Calculations on Ga3P2As (P3m1) (+0.75% uniaxial strain along [0001]) with LDA yield an a-axis length of 3.856 Å, a lattice constant c of 9.531 Å, a calculated density of 4.682 g/cm³, an average nearest-neighbor distance ⟨d_NN⟩ of 2.354 Å, a shortest As nearest-neighbour distance of 2.390 Å and a longest As bond length in the first coordination shell of 2.432 Å.

Experiment gives unstrained BaCu2O2 (I41/amd) a = 5.722, c = 10.064 Å (diffraction). With r²SCAN, we obtain for BaCu2O2 (I41/amd) (-3% biaxial strain in the (100) plane) a lattice constant c of 9.757 Å, a calculated density of 6.141 g/cm³, an average nearest-neighbor distance ⟨d_NN⟩ of 1.955 Å, a shortest Ba nearest-neighbour distance of 2.504 Å, a longest Ba bond length in the first coordination shell of 2.958 Å and an ε_zz (z normal to the (100) plane) of 3.302 %.

Calculations on ScAlNb2O8 (C222) with r²SCAN yield a longest Sc bond length in the first coordination shell of 2.107 Å.

Calculations on L12 Pt3Pb (Pm-3m) with PBEsol yield an elastic modulus C44 of 64.89 GPa, a Poisson's ratio (Voigt–Reuss–Hill average) of 0.382, a polycrystalline P-wave velocity of 3.763 km s⁻¹, a v_t (polycrystal) of 1.646 km s⁻¹ and an elastic-constant Debye temperature T_D of 216.2 K.

Calculations on luzonite-type In0.75Ga0.25As (P-43m) with PET-OMat-S (machine-learned potential) yield a H_V (empirical estimate) of 4.068 GPa, a polycrystalline P-wave velocity of 4.057 km s⁻¹, a v_t (polycrystal) of 2.262 km s⁻¹ and an elastic-constant Debye temperature T_D of 246.5 K.

Calculations on ordered In0.5Ga0.5Se (R3m) with SevenNet-0+D3(BJ) (machine-learned potential) yield a bulk elastic modulus of 32 GPa.

With PBEsol, we obtain for LaRhPb3 (I4mm) a ρλ along the c-axis of 25.46 10⁻¹⁶ Ω m².

With non-SCC DFTB+LJ (tight binding), we obtain for a nanosheet of BN a frequency of the lowest Γ-point optical mode (negative values denote imaginary frequencies) of 707.5 cm^-1.